According to DFT-r2SCAN, SnGeS3 [P21/c] has a calculated band-gap energy of 1.67 eV. When SnGeS3 (P21/c) is measured, the band gap is 2.23 eV. At the DFT (LDA) level, the (010) surface of PbTiO3 [C2/m] (5.7 Å film) shows a calculated band-gap energy of 2.38 eV. According to DFT-PBEsol, a (11-20) slab of Rb3K2AgSb2 [R-3m] (9.1 Å thick film) (remark: doubtful: the gap is so narrow that the bands may be crossed or inverted) has a calculated band-gap energy of 0.09 eV. According to AM05, LaZnSi [P-6m2] has a calculated band-gap energy of 0.00 eV. At the DFT-PBEsol level, a (001) slab of Ir2PtGe4 [C2/m] (5.6 Å thick film) shows a calculated band-gap energy of 0.00 eV. According to DFT-HSE06, the (11-20) surface of InAl3P2Sb2 [P3m1] (10.4 Å film) has a calculated band-gap energy of 1.60 eV. According to DFT-r2SCAN, CrPt5 [P4/mmm] has a calculated band-gap energy of 0.00 eV. According to HISS, a (100) slab of NiCu3 [I4/mmm] (8.9 Å thick film) has a calculated band-gap energy of 0.00 eV. When bulk Cu0.75Ni0.25 (alloy, Fm-3m) is measured, the band gap is 0 eV (metallic, no gap).